Calculated properties

When the CuAl2-type dimolybdenum boride (211) surface is calculated with r2SCAN, the work function is 4.69 eV.
We ran r2SCAN+U on rhombohedral AgCuNiF6 in No. 146 and found that its formation energy is -1.79 eV per atom.
When monoclinic TlBS2 in No. 15 (no spin) is calculated with PBE, the volume is 22.9 Å³ per atom. Experiment gives TlBS2 (R-3m) a volume of 20.49 Å³/atom (diffraction).
We ran PBE on ilmenite-type lithium metaarsenate and found that its formation energy is -1.55 eV per atom.
When tetragonal KSrFeIrO6 in No. 82 is calculated with r2SCAN+U, the largest atomic moment is 3.96 μB, the magnetisation is 0.00 T and the lead of parallel spins over the best other order is -53 meV per magnetic atom.
We ran r2SCAN+rVV10 on At2ICl in Pm and found that its volume is 41.0 Å³ per atom.
We ran r2SCAN on monoclinic Mn3FeSe5 in No. 8 and found that its volume is 23.0 Å³ per atom.
When monoclinic Ti5Nb7Sn4 in No. 3 is calculated with PBE, the volume is 18.5 Å³ per atom.
We ran HSE06 on orthorhombic Lu2Te3 (lutetium(III) telluride) in No. 70 and found that its calculated band gap is 1.24 eV.
We ran r2SCAN on tetragonal TcO2 (technetium dioxide) in No. 136 and found that its formation energy is -1.67 eV per atom. As measured, TcO2 (P21/c) has a formation enthalpy of -103.7 kcal/mol, or -1.499 eV/atom (298 K).
When monoclinic CsAg(NO3)2 in No. 12 is calculated with r2SCAN+rVV10, the bulk modulus is 27 GPa.
When orthorhombic KMnVF6 in No. 74 is calculated with r2SCAN+U, the volume is 16.1 Å³ per atom.
We ran r2SCAN on rhombohedral K2BiRuO6 in No. 148 and found that its calculated band gap is 0.82 eV.
When rhombohedral CsYZnTe3 in No. 160 is calculated with an optimally tuned hybrid with spin-orbit coupling, the calculated band gap is 2.03 eV.
When rhombohedral Ca2CoOsO6 in No. 148 is calculated with r2SCAN+rVV10, the largest atomic moment is 2.66 μB, the magnetisation is 0.10 T and the size of the spin polarisation at Fermi level is 100 %. Measurements on Ca2CoOsO6 (P21/c) find a saturation moment per atom of 0.177 μB (powder, 5 K, SQUID hysteresis loop to 5 T).
When KMnF4 in Fdd2 is calculated with r2SCAN, the formation energy is -2.94 eV per atom.
We ran HSE06 on monoclinic BiCdO2I in No. 11 and found that its calculated least direct gap is 3.43 eV. In experiments on BiCdO2I (alloy, I4/mmm), the band gap is 2.52 eV (nanostructure, optical absorption edge).
When tetragonal TlAgCd2S4 in No. 82 is calculated with PBEsol, the volume is 24.8 Å³ per atom.
When hexagonal YMn3B2 in No. 191 is calculated with PBE, the calculated band gap is 0.00 eV.
We ran r2SCAN+rVV10 on tetragonal Fe2CoIr in No. 123 and found that its density is 12.13 g/cm³, its energy above competing phases is 24 meV/atom, its cohesive energy is 5.79 eV/atom and its states at Fermi level is 0.66 per eV per atom.
We ran r2SCAN+rVV10 on orthorhombic GeO2 (germanium dioxide) in No. 58 and found that its density is 5.67 g/cm³, its energy above competing phases is 117 meV/atom and its cohesive energy is 5.04 eV/atom. In the lab, GeO2 (amorphous) shows a density of 3.604 g/cm³. In the lab, GeO2 (phase not stated) shows a cohesive energy of 340.9 kcal/mol (atomization energy per formula unit).
We ran HSE06 on trigonal Ag3ZrF10 in No. 164 and found that its band gap by HSE06 is 1.92 eV.
When rhombohedral ZrNBr (zirconium nitride bromide) in No. 166 is calculated with r2SCAN+rVV10, the density is 5.48 g/cm³, the energy above competing phases is -190 meV/atom and the cohesive energy is 6.03 eV/atom.
We ran r2SCAN+rVV10 on hexagonal Na6BiH2Br in No. 194 and found that its formation energy is -0.64 eV per atom.
When Na3GdBr6 in R-3 is calculated with r2SCAN+rVV10, the volume is 30.7 Å³ per atom.
When monoclinic Na2ZrS3 in No. 12 is calculated with r2SCAN, the density is 3.07 g/cm³, the energy above competing phases is -65 meV/atom and the cohesive energy is 4.50 eV/atom.
When monoclinic Rb3GdCl6 in No. 14 is calculated with r2SCAN+rVV10 (remark: the crystal is unstable), the energy of hydrolysis to HCl is 0.13 eV per H₂O.
We ran r2SCAN+rVV10 on orthorhombic SiHF3 (trifluorosilane) in No. 36 and found that its volume is 13.4 Å³ per atom.
We ran derived from a Pourbaix diagram (r2SCAN, with tabulated energies of ions and oxides) on TlMo3Te3 in P63/m and found that its largest driving force per Mo atom to decompose in water at pH 0 from −0.2 to 0.2 V is 1.32 eV.
We ran HSE06 on orthorhombic Cs2CoO3 in No. 63 and found that its volume is 22.7 Å³ per atom.
When Tl5Ni2Cl9 in C2/m is calculated with r2SCAN+U, the density is 5.57 g/cm³.
We ran r2SCAN on tetragonal MnFe2Ir4 in No. 139 and found that its volume is 13.5 Å³ per atom.